First-principles data

r2SCAN+D3(BJ)-ATM run on FrCsAgGaF6 (F-43m) finished: mean electronic dielectric constant ε_∞ = 2.592, orientationally averaged refractive index in the long-wavelength limit = 1.610, signed birefringence (n_ε − n_ω) = 0.000
DFT (PBEsol) run on AsCa4OSb (#107), +0.8% biaxial strain parallel to (100) finished: strain-induced change in total energy = 0.956 meV/atom, mean in-plane stress (negative in compression) = 0.886 GPa
DFT (r2SCAN) run on Ag3Al2Au3GaY3 (#44) finished: crystallographic density D_x = 9.226 g/cm³, nearest-neighbor distance averaged over all atoms = 2.869 Å, lattice constant a = 4.771 Å, unit-cell edge length b = 14.39 Å, unit-cell parameter c = 6.840 Å, mean separation ⟨d⟩ between aluminum and its 8 closest neighbors = 2.886 Å
M06-2X run on Hg3SSe2 (#156) finished: calculated direct band gap = 2.398 eV
DFT (r2SCAN) run on Fe2MnPt (#139) (remark: not the ground state) finished: net magnetization = 2.5 Bohr magnetons per atom
PET-OMAD-S (machine-learned potential) run on Os4Si3Ge (R3) finished: lowest zone-centre optic mode frequency (negative when imaginary) = 106.2 cm^-1
hybrid DFT (HSE06) run on Cu3Mg2Ni (#164) finished: formation energy = 0.2 eV per atom
BEEF-vdW run on BiCdCs (#129), sheared by +5.4% between the [100] and [001] axes finished: DOS within ~0.2 eV of E_F = 0.131 states/eV per atom
HISS run on VFe4AlSi2 (R-3m), -1.5% biaxial strain in the (10-10) plane finished: calculated direct band gap = 2.240 eV, strain-induced change in total energy = 9.724 meV/atom, mean in-plane stress (negative in compression) = -10.37 GPa
HSE12s run on In2Rh (#225) finished: DOS within ~0.2 eV of E_F = 0.413 states/eV per atom, average Fermi velocity = 10.93 10⁵ m/s
BEEF-vdW run on MgTaTi2 (#65), in the unit cell of MgSc2Ta finished: DOS within ~0.2 eV of E_F = 0.892 states/eV per atom, average Fermi velocity = 2.268 10⁵ m/s
DFT (r2SCAN) run on BiCo2SbZr2 (#115), (1,1) superlattice finished: crystallographic density D_x = 9.125 g/cm³, nearest-neighbor distance averaged over all atoms = 2.644 Å, lattice constant a = 4.330 Å, unit-cell parameter c = 6.125 Å, mean separation ⟨d⟩ between bismuth and its 4 closest neighbors = 2.675 Å, mean separation ⟨d⟩ between antimony and its 4 closest neighbors = 2.629 Å
GFN1-xTB (tight binding) run on SnGe5 (P3m1), at 4.5 GPa finished: volume = 24 Å3/atom
WC run on Ge2LaRhZn (#119) finished: DOS within ~0.2 eV of E_F = 0.547 states/eV per atom
DFT (r2SCAN) run on AlCr2Mo (#225) (remark: doubtful) finished: crystallographic density D_x = 6.872 g/cm³, nearest-neighbor distance averaged over all atoms = 2.611 Å, lattice constant a = 6.031 Å, ⟨d_NN⟩ (Cr site, 8-fold coordination) = 2.611 Å
DFT (PBEsol) run on Al4As3P (#25), ε_[001] = -3%, uniaxial finished: volume = 22 Å3/atom
DFT (PBEsol) run on NaPbSb (#129) finished: DOS within ~0.2 eV of E_F = 0.201 states/eV per atom, polycrystalline shear modulus in the Voigt-Reuss-Hill approximation = 2.31 GPa, VRH-averaged elastic modulus E = 6.68 GPa, elastic stiffness constant C11 = 24.39 GPa, elastic stiffness constant C12 = 19.50 GPa, elastic stiffness constant C13 = 18.46 GPa
hybrid DFT (HSE06) run on GeSi5 (#44), at a pressure of 2 GPa finished: calculated direct band gap = 1.642 eV
DFT (PBEsol) run on HfMgNiZn (#216) finished: elastic-constant Debye temperature T_D = 331.1 K
HSE06+D3(BJ) run on Ga2Te5 (#36) finished: volume = 30 Å3/atom
DFT (PBEsol) run on La3STe2 (#164) finished: volume = 30 Å3/atom
WC run on CdS8Zn7 (#156) finished: calculated direct band gap = 1.767 eV
PET-OMAD-S (machine-learned potential) run on Au2Ge2Y (#139) finished: volume = 19 Å3/atom
GAM run on PtRu (#123), sheared by +6.75% between the [100] and [001] axes (remark: without LO-TO splitting) finished: maximum zone-center phonon frequency (no LO-TO splitting) = 231 cm^-1
DFT (LDA) run on CoRh7 (Fm-3m) (remark: not the ground state) finished: DOS within ~0.2 eV of E_F = 1.453 states/eV per atom, highest spin moment of any atom = 0.000 μB, degree of spin polarisation around E_F = 5.49 %
DFT (PBEsol) run on Nb2Ga (I4/mmm) finished: DOS within ~0.2 eV of E_F = 0.974 states/eV per atom, average Fermi velocity = 2.923 10⁵ m/s
DFT (PBEsol) run on ScHfN2 (P4/mmm) finished: formation energy = -2.1 eV per atom
SevenNet-l3i5 (machine-learned potential) run on B3CHf4 (#221) finished: compression modulus = 198 GPa
PET-MAD-S 1.6+D3(BJ) (machine-learned potential) run on Al2As2InP (#44), at a pressure of 1 GPa finished: volume = 23 Å3/atom
hybrid DFT (HSE06) run on Co2NiP6Si3 (#5), +2.4% biaxial strain parallel to (010) (remark: doubtful) finished: calculated band gap E_g = 0.3 eV
hybrid DFT (HSE06) run on AlNbRu2 (#225), ε_[001] = +0.8%, uniaxial finished: volume = 14 Å3/atom [experiment: unstrained AlNbRu2 (Fm-3m): volume = 14.43 Å³/atom (diffraction)]
DFT (PBEsol) run on CuGa2LiSe4 (#82), ε_[110] = +0.75%, uniaxial (remark: doubtful) finished: mean electronic dielectric constant ε_∞ = 8.436, orientationally averaged refractive index in the long-wavelength limit = 2.904